First-principles data

Q: What does HSEsol give for a (11-20) slab of ordered ZnSe0.5Te0.5 [P3m1, trigonal] (thickness t = 6.2 Å)?
A: The theoretical smallest direct gap is 3.033 eV.
As measured, bulk ZnSe0.5Te0.5 (alloy, F-43m) has a band gap of 2.12 eV.

Task: estimate the HSE06@PBE result for a freestanding sheet of Bi2Te2Se [R-3m, rhombohedral] (layer number N = 1).
Answer: theoretical smallest direct gap 1.707 eV
In experiments on Bi2Te2Se (R-3m), the band gap is 0.3 eV (n-type).

Task: estimate the LDA result for a slab cut parallel to the (110) plane of MgO (around 7 Å in thickness).
Answer: theoretical smallest direct gap 1.965 eV

Q: What does PBE+D3(BJ) give for ordered SnS0.75Se1.25 [Pm, monoclinic]?
A: The theoretical smallest direct gap is 0.791 eV.

Q: What does HSE06@PBE give for Hf2ZrSe6 [C2/m, monoclinic]?
A: The theoretical smallest direct gap is 1.262 eV.

Q: What does PBE+D3 give for a freestanding sheet of ordered In0.5Ga0.5S0.5Se0.5 [P3m1, trigonal] (4-layer stack)?
A: The theoretical smallest direct gap is 0.846 eV.

Task: estimate the HSE06 result for a (110) slab of ordered PbS0.5Se0.5 [P4mm, tetragonal] (thickness t = 9.2 Å).
Answer: theoretical smallest direct gap 1.344 eV
When bulk PbS0.5Se0.5 (alloy, Fm-3m) is measured, the band gap is 0.33 eV (300 K).

Q: What does PBEsol give for a (11-20) slab of ordered In0.5Al0.5P [P3m1, trigonal] (thickness t = 4.0 Å)?
A: The theoretical smallest direct gap is 2.134 eV.
In experiments on In0.5Al0.5P (alloy, F-43m), the smallest direct gap is 2.69 eV (film, 5 K).